Compound, Space group, System, Method, Remark, Result, observed
MnNbBr6, P312, -, r2SCAN+U+rVV10, -, max. atomic moment 4.51 μB; saturation magnetic polarisation Js 0.00 T, -
BaCuFeO3, C2/c, -, DFT-r2SCAN, -, volumetric mass density 5.63 g/cm^3; cohesive energy 4.98 eV atom⁻¹, -
trigonal lithium aluminum telluride, P3m1, -, r2SCAN+D3, -, formation enthalpy -0.69 eV atom⁻¹, -
orthorhombic BaK₂O₄, Ibam, -, DFT-r2SCAN, -, calculated E_gap 3.39 eV, -
monoclinic NaSe₅TlZr₂, P2₁/m, spin-restricted, r2SCAN+rVV10, -, volume 27.2 Å³ per atom, -
cubic cesium auride, Pm-3m, start: r²SCAN, G0W0 from r2SCAN, -, G0W0-corrected r2SCAN minimum direct band gap 2.84 eV; minimum direct gap minus fundamental gap from G0W0 on top of r2SCAN 0.57 eV, -
tetragonal F₆K₂MnNa, I4/m, -, r2SCAN+U, the magnetic order is undecided, total magnetic moment per atom 0.40 μB/atom, -
monoclinic Ir₃S₄Sb, C2, -, r2SCAN+rVV10, -, calculated lowest direct bandgap 0.82 eV, -
orthorhombic CdCs₂Sn, Cmcm, -, DFT-r2SCAN, -, calculated E_gap 0.46 eV, -
rhombohedral FeK₄O₁₂Te₃, R3m, -, DFT-r2SCAN, -, total magnetic moment per atom 0.00 μB/atom, -
monoclinic Ga₂Pt₅, C2/m, -, DFT-PBE, -, volume 15.4 Å³ per atom, -
Cs4MnS4, P-1, compare: mixture, RPBE, -, volume calculated with the RPBE functional 40.73 Å³ per atom; E_form (GGA-RPBE) -0.912 eV atom⁻¹; RPBE max. site moment 3.99 μB, -
CsCrBr3, C2/c, -, r2SCAN+U+rVV10, -, volume 31.6 Å³ per atom, CsCrBr3 (P63mc): volume = 32.44 Å³/atom (diffraction)
cubic CF₆Sc₄, P-43m, -, DFT-r2SCAN, -, formation enthalpy -3.01 eV atom⁻¹, -
GdAg3, I4/mmm, -, DFT-r2SCAN, -, G 17.4 GPa; modulus of elasticity in tension 49 GPa, -
tetragonal H₂La₂Mg, I4/mmm, -, r2SCAN+D3, -, formation enthalpy -0.47 eV atom⁻¹, -
Ba5In2Sn, I4/mcm, -, r2SCAN+rVV10, -, volumetric mass density 4.94 g/cm^3; energy above the convex hull of competing phases 38 meV atom⁻¹; cohesive energy 3.06 eV atom⁻¹; density of states at the Fermi energy 0.49 per eV per atom, -
tetragonal Cl₆MnPdRb₂, P4/mmm, -, r2SCAN+U+rVV10, -, total magnetic moment per atom 0.00 μB/atom, -
rhombohedral Ge₂MgNi₃O₈, R-3m, -, r2SCAN+U, -, volume 10.0 Å³ per atom, -
rhombohedral Ba₂LaO₆Sb, R-3, -, DFT-r2SCAN, -, volumetric mass density 6.48 g/cm^3; energy above the convex hull of competing phases -78 meV atom⁻¹; cohesive energy 5.60 eV atom⁻¹, -
LaNi2As2, I4/mmm, -, DFT-PBE, -, total magnetic moment per atom 0.00 μB/atom, -
triclinic Ni₉O₁₅Si₂, P1, -, r2SCAN+U, -, total magnetic moment per atom 0.08 μB/atom, -
orthorhombic As₃BaBeNi₄, Cmcm, -, DFT-r2SCAN, -, volume 15.5 Å³ per atom, -
CoNi2Pt, P4/mmm, -, DFT-r2SCAN, -, formation enthalpy -0.09 eV atom⁻¹, -